tetragonal ThSc2SrO6 in I-42m; r2SCAN; V/N: 13.1 Å³ per atom
rhombohedral CrCaN2 in R-3m; r2SCAN+rVV10; V/N: 10.8 Å³ per atom
Ca2Ga2O5 in Ima2; HSE06; calculated band gap Eg: 4.02 eV
monoclinic Ru2WB in C2/m; r2SCAN; V/N: 12.1 Å³ per atom
trigonal HgLuNaF6 in P3; r2SCAN; high-frequency dielectric constant ε∞ (r2SCAN): 2.71
In4SbP3 in P-4m2, gap: HSE06, wavelength: 589, thickness: 500; an independent-particle absorption spectrum (r2SCAN, shifted to HSE06's gap); calculated absorption onset offset E_onset − Eg: 0.13 eV; difference in optical absorption threshold between polarizations: 0.44 eV; absorption coefficient at 589 nm: 10.01 per μm; theoretical maximum solar cell efficiency for a film 500 nm thick: 12.7 %; refractive index n (λ = 589 nm): 3.62; birefringence Δn at 589 nm: 0.232
PbSeO3 in Pc; PBE; V/N: 17.3 Å³ per atom; vs experimental value: PbSeO3 (P21/m): volume = 16.00 Å³/atom (diffraction)
hexagonal trisodium arsenide (Na3As) in P6_3cm; HSEsol; calculated band gap Eg: 0.72 eV